Calculated properties

cubic Laves phase TmPt2; RPBE; ΔEf: -1.09 eV/atom
molybdenum(II) iodide (Cmce); LAK; m_spin(Mo): 0.00 μ_B
cesium tetrachlorocuprate(II) (Pnma); BEEF-vdW; m_spin(Cu): 0.51 μ_B
tetragonal potassium copper trifluoride (I4/mcm); r2SCAN; lattice parameter a: 5.828 Å; length of lattice vector c: 7.812 Å [measured: a = 5.855, c = 7.846 Å (tetragonal perovskite, 295 K)]
neodymium mononitride (Fm-3m); HSEsol; V/N: 16.7 A^3/atom [measured: volume 17.18 Å³/atom (diffraction)]
c-boron nitride, using the r²SCAN-relaxed structure; AFQMC, under hydrostatic pressure (remark: in a supercell of 8 atoms, carried to the infinite crystal by the RPA); bulk modulus B: 390 GPa [measured: bulk modulus 369 GPa (cubic)]
strontium magnesium tetrafluoride (P21), using the r²SCAN-relaxed structure; B3LYP; calculated band-gap energy: 9.33 eV
ytterbium hexaboride (Pm-3m); BEEF-vdW; V/N: 10.1 A^3/atom